DFT results

Task: estimate the Hartree-Fock result for a neutral oxygen-site vacancy (next to 2 Al, 1 Ga and 1 Mg) in ordered Mg0.5Zn0.5GaAlO4 [Imm2] (28 atoms per supercell).
Answer: theoretical maximum gap around the Fermi energy 10.58 eV and theoretical electronic gap between occupied and empty levels 10.58 eV

Q: What does DFT (PBEsol) give for a neutral zinc-site vacancy (site 3 of 5) in ordered Mg0.375Zn0.625S [P3m1] (48 atoms per supercell)?
A: The theoretical maximum gap around the Fermi energy is 2.016 eV and the theoretical electronic gap between occupied and empty levels is 0.000 eV.

Q: What does GW (G0W0@r²SCAN) give for a neutral oxygen interstitial defect in Na2PdH4 [I4/mmm] (28 atoms per supercell)?
A: The theoretical maximum gap around the Fermi energy is 4.088 eV and the theoretical electronic gap between occupied and empty levels is 4.088 eV.

Q: What does HSE06+D3(BJ) give for an yttrium atom occupying a titanium lattice site in TiS3 (titanium trisulfide) [P21/m] (1 of 8 replaced)?
A: The theoretical maximum gap around the Fermi energy is 1.167 eV and the theoretical electronic gap between occupied and empty levels is 0.000 eV.
As measured, undoped TiS3 (P21/m) has an optical gap of 1.0 eV (rounded literature value).

Q: What does HSE06 hybrid DFT give for MnHgC4N4Se4 [P1] (remark: doubtful: it relaxed to a cell whose proportions differ from the given one's by over 8%)?
A: The theoretical maximum gap around the Fermi energy is 3.403 eV, the theoretical electronic gap between occupied and empty levels is 3.403 eV and the largest atomic spin magnetic moment is 4.259 μ_B.

Task: estimate the TPSSh result for a boron atom occupying an aluminum lattice site in InGa3Al2P6 [C222] (1 of 4 replaced).
Answer: theoretical maximum gap around the Fermi energy 1.907 eV and theoretical electronic gap between occupied and empty levels 1.907 eV

Q: What does HSE06 hybrid DFT give for neutral selenium on the lead site (next to 2 S, 1 Se and 3 Te) in ordered PbS0.4Se0.2Te0.4 [C2/m] (30 atoms per supercell)?
A: The theoretical maximum gap around the Fermi energy is 0.718 eV and the theoretical electronic gap between occupied and empty levels is 0.718 eV.

Q: What does HSE06 hybrid DFT give for a neutral calcium-site vacancy (site 2 of 3) in Ca5As4P4 [C2/m] (26 atoms per supercell)?
A: The theoretical maximum gap around the Fermi energy is 0.889 eV, the net magnetic moment of the simulation cell (spin only) is 2 μ_B and the largest atomic spin magnetic moment is 0.224 μ_B.